Task: estimate the PBEsol result for NbW<sub>2</sub>Mo (Pmmm, No. 47) (applied [100]–[001] shear of +2.25%).
Answer: density of states within about 0.2 eV of the Fermi energy 0.422 states/eV per atom, Fermi velocity averaged over the Fermi surface 7.666 10⁵ m/s, energy difference ΔE with respect to the unstrained lattice 2.249 meV atom⁻¹ and tangential stress 2.179 GPa

Task: estimate the PBEsol result for LaInGa (P-6m2) (+1.5% biaxial strain in the (10-10) plane, other dimensions held).
Answer: density of states within about 0.2 eV of the Fermi energy 0.557 states/eV per atom, Fermi velocity averaged over the Fermi surface 4.956 10⁵ m/s, energy difference ΔE with respect to the unstrained lattice 4.817 meV atom⁻¹ and mean in-plane normal stress in the tension-positive convention 2.096 GPa

Task: estimate the PBEsol result for Sc<sub>2</sub>YN<sub>3</sub> (I4/mmm, No. 139) (+1.6% isotropic strain within the (001) plane).
Answer: density of states within about 0.2 eV of the Fermi energy 0.023 states/eV per atom, energy difference ΔE with respect to the unstrained lattice 7.786 meV atom⁻¹ and mean in-plane normal stress in the tension-positive convention 6.233 GPa

Task: estimate the PBEsol result for PdZrP<sub>2</sub> (P4/nmm, No. 129) (at the lattice parameters of NiZrP<sub>2</sub>).
Answer: density of states within about 0.2 eV of the Fermi energy 0.467 states/eV per atom

Q: What does PBE give for Zr<sub>6</sub>CN<sub>3</sub> (R3, No. 146) ((0001) in-plane biaxial strain of -4.5%, no out-of-plane cell relaxation)?
A: The density of states within about 0.2 eV of the Fermi energy is 0.594 states/eV per atom, the energy difference ΔE with respect to the unstrained lattice is 95.11 meV atom⁻¹ and the mean in-plane normal stress in the tension-positive convention is -25.12 GPa.

In the lab, LaAl2 (Fd-3m) shows a melting point of 1678 K.
Task: estimate the r²SCAN result for cubic Laves phase LaAl2 (Fd-3m).
Answer: density of states within about 0.2 eV of the Fermi energy 0.582 states/eV per atom and melting temperature T<sub>m</sub> 1627 K

Q: What does PBE give for Pd<sub>3</sub>Mg<sub>3</sub>Al<sub>2</sub> (Pmm2, No. 25)?
A: The density of states within about 0.2 eV of the Fermi energy is 0.343 states/eV per atom.

Task: estimate the PBE result for Pb<sub>4</sub>C<sub>3</sub>Ge (P-4m2, No. 115) (P = 2 GPa) (remark: doubtful).
Answer: density of states within about 0.2 eV of the Fermi energy 0.160 states/eV per atom

Task: estimate the optB88-vdW result for WHfS<sub>3</sub>Se (P3m1, No. 156) (at the lattice parameters of WTiS<sub>3</sub>Se).
Answer: density of states within about 0.2 eV of the Fermi energy 0.231 states/eV per atom

Q: What does LDA give for purple plague (AuAl<sub>2</sub>) (Fm-3m, No. 225) (at the lattice parameters of AuGa<sub>2</sub>)?
A: The density of states within about 0.2 eV of the Fermi energy is 0.304 states/eV per atom, the Fermi velocity averaged over the Fermi surface is 11.04 10⁵ m/s, the G<sub>H</sub> is 42.87 GPa, the Young's modulus (Voigt–Reuss–Hill average) is 112.8 GPa, the c<sub>11</sub> is 143.4 GPa and the c<sub>12</sub> is 80.83 GPa.

Task: estimate the WC result for MoPt (P-3m1, No. 164).
Answer: density of states within about 0.2 eV of the Fermi energy 1.084 states/eV per atom

Task: estimate the PBE result for ordered Sn<sub>0.1</sub>Ge<sub>0.7</sub>Si<sub>0.2</sub> (R3m, No. 160) ((0001) in-plane biaxial strain of +2.25%, no out-of-plane cell relaxation) (remark: doubtful).
Answer: density of states within about 0.2 eV of the Fermi energy 0.041 states/eV per atom

Q: What does r²SCAN give for RbAgCuBr4 (I-4m2)?
A: The density of states within about 0.2 eV of the Fermi energy is 0.186 states/eV per atom.

Task: estimate the r2SCAN+rVV10 result for SrZrPt<sub>2</sub>Bi<sub>2</sub> (R3m, No. 160) ((0001) in-plane biaxial strain of +2.25%, no out-of-plane cell relaxation).
Answer: density of states within about 0.2 eV of the Fermi energy 0.100 states/eV per atom

Q: What does PBEsol give for Ge<sub>2</sub>Si<sub>5</sub>C (Pmm2, No. 25) (applied [010]–[001] shear of +5.4%)?
A: The density of states within about 0.2 eV of the Fermi energy is 0.063 states/eV per atom, the energy difference ΔE with respect to the unstrained lattice is 12.81 meV atom⁻¹ and the tangential stress is 4.199 GPa.

Q: What does SCAN give for VNbSi<sub>4</sub> (C2/m, No. 12) (remark: doubtful: the average over energy may be far from the value at the Fermi level itself, and can even change the other way)?
A: The density of states within about 0.2 eV of the Fermi energy is 0.337 states/eV per atom.

Q: What does PBE give for TiPdSi<sub>2</sub> (Pmc2<sub>1</sub>, No. 26)?
A: The density of states within about 0.2 eV of the Fermi energy is 0.425 states/eV per atom.

Q: What does PBEsol give for Eu<sub>2</sub>MgO<sub>3</sub> (Immm, No. 71) ((010) in-plane biaxial strain of -2.4%, no out-of-plane cell relaxation)?
A: The density of states within about 0.2 eV of the Fermi energy is 0.562 states/eV per atom, the spin polarisation of the electronic states near the Fermi level is 87.80 %, the largest on-site spin moment is 6.585 μB, the energy difference ΔE with respect to the unstrained lattice is 16.99 meV atom⁻¹ and the mean in-plane normal stress in the tension-positive convention is -8.554 GPa.

Measurements on NiSi (Pnma) find a Young's modulus of 132 GPa (average for polycrystalline thin film).
Task: estimate the BLYP result for B20 NiSi (P2<sub>1</sub>3, No. 198).
Answer: density of states within about 0.2 eV of the Fermi energy 0.361 states/eV per atom, G<sub>H</sub> 25.01 GPa, Young's modulus (Voigt–Reuss–Hill average) 71.11 GPa, c<sub>11</sub> 162.9 GPa, c<sub>12</sub> 144.5 GPa and c<sub>44</sub> 47.53 GPa

Task: estimate the SCAN result for ordered Hf<sub>0.5</sub>Zr<sub>0.5</sub>N (P4/nmm, No. 129) (+2% isotropic strain within the (001) plane).
Answer: density of states within about 0.2 eV of the Fermi energy 0.307 states/eV per atom

Task: estimate the WC result for TaAs (P-6m2, No. 187).
Answer: density of states within about 0.2 eV of the Fermi energy 0.144 states/eV per atom

Q: What does optB86b-vdW give for Pt<sub>2</sub>Si<sub>3</sub>C<sub>3</sub>Sn<sub>2</sub> (P3m1, No. 156)?
A: The density of states within about 0.2 eV of the Fermi energy is 0.287 states/eV per atom.

Q: What does WC give for Ag<sub>3</sub>Co (Imm2, No. 44) (at the lattice parameters of Ru<sub>3</sub>Co)?
A: The density of states within about 0.2 eV of the Fermi energy is 0.830 states/eV per atom, the Fermi velocity averaged over the Fermi surface is 2.914 10⁵ m/s, the spin polarisation of the electronic states near the Fermi level is -65.11 % and the largest on-site spin moment is 1.422 μB.

Task: estimate the r²SCAN result for SnSSe (P6<sub>3</sub>mc, No. 186).
Answer: density of states within about 0.2 eV of the Fermi energy 0.339 states/eV per atom